| Compound | Space group | System | experiment | Theory | Remark | Result |
|---|---|---|---|---|---|---|
| InAl5Sb6 | C222, No. 21 | - | - | DD-RSH-CAM | - | calculated minimum direct energy gap 1.775 eV |
| ordered Cd0.2Mg0.8S0.4Se0.6 | R3m, No. 160 | - | - | DFT-PBEsol | - | calculated minimum direct energy gap 2.012 eV |
| ordered Cd0.2Zn0.8Se0.4Te0.6 | R3m, No. 160 | - | - | PBEsol+U | - | calculated minimum direct energy gap 0.770 eV |
| InGa2AsSb2 | I-4m2, No. 119 | - | - | hybrid DFT (HSE06) | - | calculated minimum direct energy gap 0.400 eV |
| Li3TaSe2Te2 | Cmm2, No. 35 | +0.75% uniaxial strain along [010] | - | DD-r²SCANH | - | calculated minimum direct energy gap 4.118 eV |
| Cs2HfBr5I | I4mm | +2% uniaxial strain along [110], other dimensions held | - | r²SCANh | - | calculated minimum direct energy gap 3.800 eV |
| BaGeAs2O8 | C2/m, No. 12 | +0.5% biaxial strain in the (001) plane | - | SCAN | - | calculated minimum direct energy gap 3.819 eV |
| K2Ag2ThS4 | C2/m | - | - | hybrid DFT (HSE06) | - | calculated minimum direct energy gap 2.445 eV |
| rhombohedral lanthanum aluminate | R-3c, No. 167 | - | band gap 5.6 eV (perovskite) | HISS | - | calculated minimum direct energy gap 6.156 eV |
| HfSnO4 | C2/m, No. 12 | - | - | HSE06+D3(BJ) | - | calculated minimum direct energy gap 4.236 eV |
| Rb2PdS2 | Immm, No. 71 | +0.5% uniaxial strain along [100] | - | PBE0+SOC | - | calculated minimum direct energy gap 3.537 eV |
| ordered Zn0.625Hg0.375S | P3m1, No. 156 | on the lattice of Cd5Hg3S8 | - | DFT-PBEsol | - | calculated minimum direct energy gap 0.188 eV |
| Al4N3P | P-43m, No. 215 | - | - | DFT (r2SCAN) | doubtful: the gap is so narrow that the bands may be crossed or inverted | calculated minimum direct energy gap 0.227 eV |
| Sr2SCl2 | P-3m1 | - | - | HSE06+D3(BJ) | - | calculated minimum direct energy gap 5.118 eV |
| lanthanum fluorosulfide | P-6m2, No. 187 | on the lattice of LaSeF | unstrained LaSF (P4/nmm): band gap 2.71 eV (powder, diffuse reflectance) | hybrid DFT (HSE06) | - | calculated minimum direct energy gap 2.669 eV |
| barium disilicide | P4332, No. 212 | +2% biaxial strain in the (111) plane | BaSi2 (Pnma): smallest direct gap 1.39 eV (film, 500 nm, 295 K, direct absorption edge from photocurrent spectrum) | hybrid DFT (HSE06) | - | calculated minimum direct energy gap 0.384 eV; E_strained − E_unstrained 8.304 meV/atom; mean in-plane stress σ∥ (positive = tensile) 2.530 GPa |
| rubidium hexafluoroantimonate | Fm-3m, No. 225 | - | - | HLE16 | - | calculated minimum direct energy gap 5.890 eV |
| ordered Sn0.5Si0.5O2 | I41/a, No. 88 | - | - | HISS | - | calculated minimum direct energy gap 5.192 eV |
| CuBS2 | I-42d | +2.25% biaxial strain in the (100) plane, other dimensions held | unstrained CuBS2 (I-42d): band gap 3.61 eV (powder, UV-Vis diffuse reflectance) | DFT-PBEsol | - | calculated minimum direct energy gap 1.740 eV |
| Na2La4Ta2S11O | P1 | at 4.5 GPa | - | revPBE0 | - | calculated minimum direct energy gap 3.046 eV |
| Ti3N4 | C2/m | on the lattice of Hf3N4 | - | DFT (r2SCAN) | - | calculated minimum direct energy gap 1.075 eV |
| BeMg3TeS3 | R3m | - | - | evGW0@r²SCAN | - | calculated minimum direct energy gap 3.625 eV |
| AsTeBr | P63mc | on the lattice of AsSeBr | - | HSE06+D3(BJ) | - | calculated minimum direct energy gap 1.442 eV |
| ordered Mg0.75Zn0.25O | Imm2, No. 44 | at 4 GPa | - | hybrid DFT (HSE06) | - | calculated minimum direct energy gap 4.708 eV |
| MgAlGaO4 | Imma | - | - | GW (G0W0@HSE06) | - | calculated minimum direct energy gap 6.568 eV |
| Hf2PtSe3STe2 | Cm, No. 8 | +3% biaxial strain in the (001) plane, other dimensions held | - | HSE06+D3(BJ) | - | calculated minimum direct energy gap 1.276 eV |
| CuHg2ScSe4 | I-4, No. 82 | - | - | GW (G0W0@r²SCAN) | - | calculated minimum direct energy gap 1.026 eV |
| Cd2HgSe3 | Cc, No. 9 | +0.75% biaxial strain in the (001) plane | - | hybrid DFT (HSE06) | - | calculated minimum direct energy gap 0.881 eV; E_strained − E_unstrained 0.741 meV/atom; mean in-plane stress σ∥ (positive = tensile) 0.649 GPa |
| AlB5N6 | P3m1, No. 156 | - | - | hybrid DFT (HSE06) | - | calculated minimum direct energy gap 6.406 eV |
| Hg2Cd4S3Se3 | P3m1 | on the lattice of Hg2Zn4S3Se3 | - | hybrid DFT (HSE06) | - | calculated minimum direct energy gap 1.207 eV |
| ordered HgS0.4Se0.6 | R3m, No. 160 | on the lattice of Cd5S2Se3 | - | M08-HX | - | calculated minimum direct energy gap 2.240 eV |
| ordered Ba0.2Ca0.8Te | C2/m, No. 12 | -1.5% biaxial strain in the (001) plane | - | TM | - | calculated minimum direct energy gap 1.973 eV |